CaAuP [Amm2]
functional: HISS
mean atomic volume: 21 Å3/atom
lab value: CaAuP (P63/mmc): volume = 20.47 Å³/atom (diffraction)

GeSc3 [Pm-3m, cubic]
functional: TPSS
mean atomic volume: 20 Å3/atom

Al5CoRh4 [P4/m, tetragonal]
functional: MACE-MPA-0 (machine-learned potential)
mean atomic volume: 13 Å3/atom

Ag2AuCaY2 [I4mm, tetragonal]
functional: HSE06 hybrid DFT
mean atomic volume: 24 Å3/atom

AlNiRuTi [F-43m, cubic]
functional: HSE06 hybrid DFT
mean atomic volume: 13 Å3/atom

TiGaSi [Cmcm], +1.2% biaxial strain in the (001) plane
functional: r2SCAN+SOC
mean atomic volume: 15 Å3/atom

O3PbW [Pm-3m, cubic]
functional: r2SCAN+rVV10
mean atomic volume: 13 Å3/atom

PtZn2Ga [P4/mmm]
functional: r2SCAN+SOC
mean atomic volume: 15 Å3/atom

AsGeSe [Pnna, orthorhombic], (001) in-plane biaxial strain of +3%
functional: PET-MAD-S 1.6+D3(BJ) (machine-learned potential)
mean atomic volume: 26 Å3/atom
lab value: unstrained AsGeSe (Pnna): volume = 24.94 Å³/atom (diffraction)

MgCdS2 [P-4m2], -2.4% biaxial strain in the (001) plane
functional: r2SCAN meta-GGA
mean atomic volume: 24 Å3/atom

AgLi5O8Sb2 [P-4, tetragonal]
functional: AM05
mean atomic volume: 12 Å3/atom

VW [Pm-3m, cubic]
functional: HSE06 hybrid DFT
mean atomic volume: 14 Å3/atom

CuMoPtTa [Pmmm, orthorhombic]
functional: optB88-vdW
mean atomic volume: 15 Å3/atom

MnP-type PW, (001) in-plane biaxial strain of +1.5%
functional: vdW-DF3-opt2
mean atomic volume: 15 Å3/atom
lab value: unstrained PW (Pnma): volume = 14.39 Å³/atom (diffraction)

GaSc3Se4Te2 [C2, monoclinic]
functional: rev-vdW-DF2
mean atomic volume: 27 Å3/atom

AsB2P [P-4m2, tetragonal]
functional: AM05
mean atomic volume: 13 Å3/atom

Na2CuSnCl6 [R3]
functional: r2SCAN+SOC
mean atomic volume: 24 Å3/atom

AsIn5P2Sb2 [R3m, rhombohedral]
functional: DFT-LDA
mean atomic volume: 29 Å3/atom

MoP [P-6m2, hexagonal], (0001) in-plane biaxial strain of +1.5%
functional: PET-OMAD-S (machine-learned potential)
mean atomic volume: 14 Å3/atom
lab value: unstrained MoP (P-6m2): volume = 14.35 Å³/atom (diffraction)

CaVO2H [P4/mmm]
functional: AM05
remark: not the ground state; doubtful
mean atomic volume: 10 Å3/atom

Na2HgBr2I2 [P1]
functional: HSE06 hybrid DFT
mean atomic volume: 42 Å3/atom

CHf3Ta [Pm-3m, cubic]
functional: LDA+SOC
mean atomic volume: 17 Å3/atom

AlMoTi3W [I4/mmm, tetragonal]
functional: HSE06 hybrid DFT
mean atomic volume: 16 Å3/atom

ilmenite-type GeMgO3 [R-3, rhombohedral]
functional: DFT (PBEsol)
mean atomic volume: 10 Å3/atom
lab value: volume = 9.67 Å³/atom (diffraction)

FeAsF6 [R-3]
functional: r2SCANh
remark: not the ground state
mean atomic volume: 13 Å3/atom

AlGaSe4 [P1, triclinic]
functional: HSE06+D3(BJ)
mean atomic volume: 24 Å3/atom

tellurobismuthite (Bi2Te3)
functional: r2SCAN+D3(BJ)
mean atomic volume: 35 Å3/atom
lab value: volume = 33.87 Å³/atom (diffraction)

AlGa2Y6Zn3 [Immm, orthorhombic]
functional: DFT (PBEsol)
mean atomic volume: 22 Å3/atom

CdHg4Se5 [I-4m2, tetragonal]
functional: Stillinger-Weber (force field)
mean atomic volume: 28 Å3/atom

AgH6RhTl2 [P-3m1, trigonal]
functional: OFR2
mean atomic volume: 14 Å3/atom

Na3PS4 [Pmn21]
functional: PET-MAD-S 1.6 (machine-learned potential)
mean atomic volume: 26 Å3/atom
lab value: Na3PS4 (P-421c): volume = 21.44 Å³/atom (300 K, diffraction)

AlNaSe2 [C2/c, monoclinic], (001) in-plane biaxial strain of +0.8%
functional: DFT (PBEsol)
mean atomic volume: 24 Å3/atom